[HSE06 hybrid DFT] tetragonal Rb5AgO2Se [P4/mmm]: volume = 33.0 Å^3/atom
[HSE06+D3] monoclinic C4O2Se4 [P2_1/c]: volume = 20.4 Å^3/atom
[MACE-MPA-0 (machine-learned potential)] Al7As4Sb3 [R3], +0.8% uniaxial strain along [0001]: volume = 25.9 Å^3/atom
[HSE06 hybrid DFT] tetragonal TaNb6 [I4/mmm], (001)-plane biaxial strain: +0.8%: volume = 17.9 Å^3/atom
[DFT (PBEsol)] trigonal WV4C5 [P3m1]: volume = 10.2 Å^3/atom
[DFT (PBEsol)] cubic IrBiSe [P2_13], uniaxial strain ε = -1.6% along [111]: volume = 20.7 Å^3/atom
[rVV10] rhombohedral In3Se4 [R-3m], uniaxial strain ε = -2.4% along [1-100]: volume = 26.2 Å^3/atom
[DFT (PBEsol)] hexagonal tantalum carbide [P-62m], (10-10)-plane biaxial strain: -1%: volume = 11.9 Å^3/atom; vs observed: unstrained TaC (Fm-3m): volume 11.04 Å³/atom (diffraction)